At the r2SCAN meta-GGA level, SrPtGe3 [I4mm] (-3% biaxial strain in the (001) plane) shows a volume of 20.0 Å³ per atom. At the SCAN level, antifluorite Rb2O [Fm-3m] (at 2 GPa) shows a volume of 24.0 Å³ per atom. As measured, Rb2O (Fm-3m) at ambient pressure has a volume of 25.52 Å³/atom (diffraction). According to DFT (PBEsol), Ca2ZrO4 [I4/mmm, no. 139] has a volume of 14.2 Å³ per atom. At the HSE12s level, ScPt2Al [Fm-3m] shows a volume of 16.0 Å³ per atom.